Crystal	Space group	Case	Functional	Remark	Average electron effective mass [mₑ]	experimental value
PdFeAs₂Se₂	P2₁	-	DFT-PBE	doubtful: the gap is so narrow that the bands may be inverted	0.31	-
HfSSe	P2/m	sheet, 3 layers	DFT (LDA)	-	0.33	-
CuI	P3m1	2D sheet, 2L	DFT (LDA)	-	0.27	-
InScLa₂O₆	P2₁/c	-	DFT-PBEsol	doubtful	0.88	-
ordered Ba₂Hf₀.₅Zr₀.₅Si₂O₈	P4	-	DFT (LDA)	-	0.50	-
ordered BiBr₁.₅I₁.₅	Cm	2D sheet, 2L	DFT-PBE	-	0.45	-
BiSbSeTe₂	C2/m	2D sheet, 1 ML	BLYP+D3(BJ)	-	0.10	-
ordered Ta₀.₅Nb₀.₅N	Pc	-	DFT-PBEsol	doubtful	0.50	-
beta-GaSe	P63/mmc	sheet, 2 layers	DFT (LDA)	-	0.13	-
spinel CdY₂Se₄	-	-	DFT-PBE	-	0.15	-
ordered YSc₁.₅Al₀.₅N₃	C2/m	-	rVV10	doubtful: the gap is so narrow that the bands may be inverted	0.25	-
ordered InSe₀.₅S₀.₅	P3m1	2D sheet, 2L	GLLB-SC	-	0.21	-
ordered AlP₀.₈As₀.₂	R3m	-	DFT (LDA)	-	0.32	-
ordered In₀.₅Al₀.₃₇₅Ga₀.₁₂₅P	P3m1	-	RPBE	-	0.20	-
Al₂Ga₃InP₆	C2	-	DFT-PBEsol	doubtful	0.37	-
CrSiTe₃	R-3	2D sheet, 1 ML	PBE+D3(BJ)	-	0.59	-
Ba2SrSn3O9	P-3m1	-	AM05	-	0.15	-
InTe	P6₃/mmc	2D sheet, 2L	PBE+D3(BJ)	-	0.32	-
MoSeTe	P-3m1	2D sheet, 2L	RPBE	-	0.59	-
Cs₃HF₂	Immm	-	DFT (LDA)	doubtful	0.59	-
Ga2Al2AsSb3	Cm	-	DFT-PBEsol	-	0.05	-
TiSc₂SiO₇	Cm	-	DFT-PBEsol	doubtful	3.44	-
cubic TiSrO₃	-	-	DFT-PBE	-	0.58	electron mass = 1.8 mₑ (roughly, a density-of-states mass, at light doping, below 9 K, from the electronic specific heat, on Nb-doped single crystals)
Hf₂AlRbSO₅	Pmmm	-	DFT-PBE	-	0.47	-